Computed values

1T-NbSe$_2$ was studied in r2SCAN+rVV10, where its formation energy equals -0.96 eV/atom.
columbite-type NiO$_6$V$_2$ was studied in r2SCAN+U, where its formation energy equals -2.10 eV/atom.
In$_3$MnRh$_4$ (#123) was studied in r2SCAN+rVV10, where its formation energy equals -0.54 eV/atom.
Al$_8$Fe$_3$ (#15) was studied in DFT-r2SCAN, where its formation energy equals -0.22 eV/atom.
MgRh$_6$SbSi$_3$ (#187) was studied in DFT-r2SCAN, where its formation energy equals -0.72 eV/atom.
Ge$_5$Si$_{11}$ (#1) was studied in DFT-r2SCAN, where its formation energy equals 0.01 eV/atom.
Within DFT-r2SCAN, AuLaO$_2$ (#194) is found to have a formation energy of -2.38 eV/atom.
Ba2GeN (Pnma) was studied in r2SCAN+rVV10, where its formation energy equals -0.74 eV/atom.
Within DFT-r2SCAN, Al$_4$CdSSb$_4$ (#44) is found to have a formation energy of -0.39 eV/atom.
Y4PtTe (P21/m) was studied in DFT-r2SCAN, where its formation energy equals -1.01 eV/atom.
Within DFT-HSE06, CuHgInTe3 (Cm) is found to have a formation energy of -0.37 eV/atom.
Ag$_2$In$_2$SSe$_3$ (#5) was studied in HSE06+D3, where its formation energy equals -0.49 eV/atom.
Within DFT-r2SCAN, Pt$_3$Sc$_2$Ti (#123) is found to have a formation energy of -1.15 eV/atom.
AuBeTa (#63) was studied in DFT-r2SCAN, where its formation energy equals -0.27 eV/atom.
ZrTiCu (I4mm) was studied in DFT-r2SCAN, where its formation energy equals -0.11 eV/atom.
Within DFT-r2SCAN, Ge$_3$N$_5$Sc$_9$ (#189) is found to have a formation energy of -1.52 eV/atom.
Within r2SCAN+U+rVV10, sarcopside-type Ni$_3$O$_8$P$_2$ is found to have a formation energy of -1.98 eV/atom.
Ca3PbSe4 (Pmmm) was studied in DFT-r2SCAN, where its formation energy equals -1.90 eV/atom.
Within r2SCAN+rVV10, BiSb3F20 (C2) is found to have a formation energy of -2.33 eV/atom.
Ga$_3$Nd (#194) was studied in DFT-r2SCAN, where its formation energy equals -0.63 eV/atom.
Within r2SCAN+rVV10, Ag3Ga (P-6m2) is found to have a formation energy of 0.00 eV/atom.
F$_3$Li$_4$ (#123) was studied in DFT-r2SCAN, where its formation energy equals -2.60 eV/atom.
Within DFT-r2SCAN, B$_{18}$FeW$_5$ (#156) is found to have a formation energy of -0.21 eV/atom.
Within B3LYP, Bi$_8$Lu$_7$O$_{32}$Zr (#23) is found to have a formation energy of -2.07 eV/atom.
Within DFT-r2SCAN, Pd20Hg3P6 (Fm-3m) is found to have a formation energy of -0.45 eV/atom.
Within HSE06+D3, layered monoclinic GeSe$_2$ is found to have a formation energy of -0.28 eV/atom. Measurements on it find a formation enthalpy of -102 kJ/mol, or -0.353 eV per atom (by combustion calorimetry in fluorine).
Within rev-vdW-DF2, InTe$_3$ (#63) is found to have a formation energy of -0.13 eV/atom.
Within DFT-r2SCAN, N$_4$Ta$_2$Zr (#63) is found to have a formation energy of -1.44 eV/atom.
BiCuTe (#12) was studied in r2SCAN+rVV10, where its formation energy equals 0.02 eV/atom.
Al$_{36}$FeTi$_{36}$Zr$_{35}$ (#166) was studied in DFT-r2SCAN, where its formation energy equals -0.35 eV/atom.
Within DFT-r2SCAN, Hg4TeSe3 (Pmn21) is found to have a formation energy of -0.23 eV/atom.
Ba24Ge7SiO40 (I-4m2) was studied in r2SCANh, where its formation energy equals -2.80 eV/atom.